First-principles data

According to LDA, Nb2VW3 [Cmmm] has a calculated band gap Eg of 0.00 eV.

At the PBEsol level, monoclinic TiVO4 [#7] (-2.25% uniaxial deformation along [010]) shows a longest Ti–neighbour distance in the first coordination sphere of 2.116 Å and a strain averaged over the two transverse directions of 0.835 %.

According to PBE, La2CoAlO6 [P4/mmm] (+2% biaxial strain in the (100) plane) (remark: doubtful) has a DOS near EF (about ±0.2 eV) of 0.235 states/eV per atom.

According to PBE, orthorhombic ordered Cd0.75Zn0.25Te0.5Se0.5 [#35] (biaxially strained by +0.5% in the (010) plane) has a longest Se–neighbour distance in the first coordination sphere of 2.733 Å and a relative change in the (010) interplanar spacing of -0.413 %.

At the PBEsol level, HfTiW2Mo2 [Imm2] shows a DOS near EF (about ±0.2 eV) of 0.492 states/eV per atom.

According to PBE, C15 ZrCo2 [#227] (↑↓↑↓ spin stacking of (001) planes) has a DOS near EF (about ±0.2 eV) of 1.300 states/eV per atom, a largest atomic spin magnetic moment of 0.000 μB and a relative energy (reference: run with ferromagnetic initial moments) of 0.02 meV per Co atom.

According to PBE, cubic ordered Ta0.75Nb0.25C [#221] (biaxially strained by +0.8% in the (001) plane) has a DOS(EF) of 0.351 states/eV per atom, a ΔE vs. the undeformed cell of 2.628 meV/atom and a direction-averaged in-plane stress σip (positive for tension) of 4.915 GPa.

Experimentally, Cd (P63/mmc) at ambient pressure has a shear modulus of 24.5 GPa (293 K). Experimentally, Cd (hcp, P63/mmc) at ambient pressure has a Young's modulus of 50 GPa. At the WC level, face-centered cubic Cd (at 8 GPa) shows a DOS near EF (about ±0.2 eV) of 0.344 states/eV per atom, a VRH shear modulus G of 16.79 GPa, an aggregate Young's modulus Y (VRH) of 48.10 GPa, a C11 of 159.4 GPa, a C12 of 98.91 GPa and a C44 of 11.07 GPa.

At the SevenNet-0 (machine-learned potential) level, monoclinic ordered ScIn0.5Ga0.5O3 [#8] shows an atomic volume of 13.1 A^3/atom.

Experiment gives unstrained Si (Fd-3m) a highest zone-centre phonon of 520 cm⁻¹ (Raman scattering). At the LDA level, Si-III (+3% biaxial (001) strain at constant perpendicular cell length) (remark: without LO-TO splitting) shows an ω_max(Γ) of 427 1/cm.

As measured, PbHfO3 (perovskite, Pbam) has a band gap of 3.4 eV (optical measurement). According to HSE06@PBE, cubic PbHfO3 [Pm-3m] has a calculated direct gap Eg,dir of 3.534 eV.

According to PBEsol, LiAgSbNi3O8 [R3m] has a magnetization M of 0.21 μB per atom.

According to PET-OMAD-S (machine-learned potential), monoclinic Nb3AsP2 [#8] (biaxially strained by +2.25% in the (001) plane) has a ΔE vs. the undeformed cell of 12.75 meV/atom and a direction-averaged in-plane stress σip (positive for tension) of 5.614 GPa.

At the PBEsol level, tetragonal CoNiSi4 [#141] shows an atomic volume of 12.6 A^3/atom.

Experimentally, unstrained LaC2 (phase not stated) has a band gap of 0 eV (a metal, no gap). At the PBEsol level, tetragonal LaC2 [#139] (using the YC2 cell parameters) shows a calculated band gap Eg of 0.00 eV.

At the PBE level, tetragonal CoCu3AgCd3 [#99] (remark: not the ground state) shows an atomic volume of 15.9 A^3/atom.

At the PBEsol level, CoCuIn2 [P-6m2] (at 12 GPa) shows a magnetization M of 0.13 μB per atom.

At the PBE level, CuGaSTe [I212121] (remark: doubtful: the gap is so narrow that the bands may be inverted) shows a hole eff. mass (directional harmonic avg.) of 0.101 m_e.

At the PET-OMat-S (machine-learned potential) level, monoclinic Bi3V3N8 [#6] (remark: without LO-TO splitting) shows an ω_max(Γ) of 910 1/cm.

According to optB88-vdW, Zr4NbN5 [I4/mmm] (remark: doubtful: it includes the strain energy of another functional's geometry) has an E_form of -1.79 eV atom⁻¹.

Measurements on AgInMo2O8 (phase not stated) find an optical gap of 2.25 eV (powder, nanostructure, hydrothermal nanosheets, UV-vis diffuse reflectance). According to PBE, tetragonal AgInMo2O8 [#82] (at 5 GPa) has a calculated band gap Eg of 0.83 eV.

At the r2SCAN level, tetragonal BaPbTi2O6 [#99] shows a length of lattice vector a of 3.953 Å, a ρ_calc of 7.031 g/cm3 and a ⟨dNN⟩ of 2.074 Å.

At the LDA+U level, trigonal Na2TiF6 [#164] shows an atomic volume of 11.5 A^3/atom.

At the LDA level, orthorhombic PtNi2 [#71] shows a DOS near EF (about ±0.2 eV) of 1.579 states/eV per atom, a Fermi velocity averaged over the Fermi surface of 2.571 10⁵ m/s, a spin polarization near the Fermi level of -57.62 % and a largest atomic spin magnetic moment of 0.628 μB.